Calculated properties

Q: What does MACE-MPA-0 (machine-learned potential) give for tetragonal BaFeMnP2 (I-4m2, no. 119)?
A: The θD from elastic constants is 365.2 K.

Task: estimate the MACE-MPA-0 (machine-learned potential) result for tetragonal V3Pd2Pt (P4/mmm, no. 123).
Answer: Hill shear modulus 90.21 GPa, Young's modulus E in the Hill approximation 234.6 GPa, elastic constant C11 360.4 GPa, elastic constant C12 95.47 GPa, elastic constant C13 134.6 GPa and elastic constant C33 312.7 GPa

Q: What does PBEsol give for tetragonal Ca2MgHgAs4 (I-4m2, no. 119)?
A: The volume per atom is 21.8 Å3/atom.

Q: What does PET-OMat-S (machine-learned potential) give for tetragonal Zr2IrCo (P4/mmm, no. 123)?
A: The ΔHf is -0.58 eV/atom.

Q: What does optPBE-vdW give for rhombohedral Ni2AuSn4 (R-3m, no. 166)?
A: The average DOS within approximately ±0.2 eV of the Fermi level is 0.404 states/eV per atom.

Task: estimate the r2SCAN result for gurimite (Ba3V2O8) (under biaxial strain of +2% in the (0001) plane).
Answer: volume per atom 16.3 Å3/atom
Measurements on unstrained Ba3V2O8 (R-3m) find a volume of 15.88 Å³/atom (diffraction).

Q: What does r2SCAN give for monoclinic Zr2Ti2MoC4 (Cm, no. 8)?
A: The minimum distance from C to its nearest neighbors is 2.035 Å and the maximum first-shell bond length around carbon is 2.340 Å.

Task: estimate the LDA result for hexagonal LaB4C4 (P-6m2, no. 187) (under biaxial strain of -1.2% in the (0001) plane).
Answer: average DOS within approximately ±0.2 eV of the Fermi level 0.370 states/eV per atom, strain energy Es 6.875 meV/atom and direction-averaged in-plane stress σip (positive for tension) -7.228 GPa

Task: estimate the LDA result for trigonal MgZn2F6 (P-31m, no. 162).
Answer: volume per atom 10.5 Å3/atom

Task: estimate the r2SCAN result for D019 WCo3.
Answer: a-axis length 5.053 Å, c-axis lattice parameter 4.109 Å, ρ 13.19 g cm⁻³ and mean nearest-neighbour distance 2.483 Å
In the lab, it shows a = 5.13 Å (hP8).

Q: What does B1WC give for tetragonal Ba2Sr2Se3Te (I4/mmm, no. 139) (under an applied pressure of 4 GPa)?
A: The calculated Eg^dir is 2.447 eV.

Task: estimate the HSE06 result for monoclinic La4N2O3 (C2/m, no. 12) (under biaxial strain of +2.4% in the (001) plane).
Answer: volume per atom 19.7 Å3/atom

Task: estimate the MACE-MPA-0 (machine-learned potential) result for PdFe (Pm-3m) (remark: not the ground state).
Answer: ΔHf 0.06 eV/atom

Task: estimate the r2SCAN result for tetragonal Sc4SnSb2Se (I-42m, no. 121).
Answer: ρ 3.808 g cm⁻³, mean nearest-neighbour distance 2.756 Å, a-axis length 6.420 Å, c-axis lattice parameter 13.14 Å and mean Sc-site bond distance (CN = 4) 2.803 Å

Task: estimate the SevenNet-0 (machine-learned potential) result for Sr2LuRuO6 (P4/mmm) (remark: not the ground state).
Answer: bulk modulus B0 129 GPa

Task: estimate the HSE06+D3 result for C30H12O4 (P-1) (at 6 GPa).
Answer: a-axis length 8.410 Å, unit-cell edge length b 8.977 Å, c-axis lattice parameter 11.13 Å, ρ 1.996 g cm⁻³, mean nearest-neighbour distance 1.207 Å and minimum distance from H to its nearest neighbors 1.072 Å
Experiment gives C30H12O4 (P-1) a = 8.91, b = 9.404, c = 11.968 Å (single crystal, 100 K, synchrotron single-crystal X-ray diffraction, on the paper's own axes).

Task: estimate the r2SCAN result for orthorhombic GaBiS4 (Cmmm, no. 65).
Answer: average DOS within approximately ±0.2 eV of the Fermi level 0.595 states/eV per atom

Q: What does r2SCAN give for Pb4SnS2Se3 (R-3m) (+1% biaxial strain in the (0001) plane)?
A: The volume per atom is 28.2 Å3/atom.

Q: What does PET-MAD-S 1.6 (machine-learned potential) give for tetragonal InSc4N5 (I4/m, no. 87)?
A: The Hill shear modulus is 140.8 GPa, the Young's modulus E in the Hill approximation is 337.8 GPa, the elastic constant C11 is 359.6 GPa, the elastic constant C12 is 100.2 GPa, the elastic constant C13 is 103.3 GPa and the elastic constant C33 is 352.9 GPa.

Task: estimate the rev-vdW-DF2 result for trigonal In7GaSe4S4 (P3m1, no. 156).
Answer: calculated electronic band gap 0.43 eV

Task: estimate the HSE06 result for monoclinic In2AlPAs2 (Pm, no. 6) (uniaxially strained by +1% along [001]).
Answer: calculated electronic band gap 1.02 eV

Q: What does r2SCAN give for trigonal Hf2Zr3N4 (P-3m1, no. 164) (under biaxial strain of -1.5% in the (0001) plane) (remark: doubtful: the average over energy may be far from the value at the Fermi level itself, and can even change the other way)?
A: The average DOS within approximately ±0.2 eV of the Fermi level is 0.366 states/eV per atom.

Q: What does HSE06 give for monoclinic VSTe (P2/m, no. 10)?
A: The calculated electronic band gap is 0.00 eV.

Task: estimate the LAK result for rhombohedral Sn3Te4 (R-3m, no. 166) (under biaxial strain of +0.75% in the (0001) plane).
Answer: average DOS within approximately ±0.2 eV of the Fermi level 0.200 states/eV per atom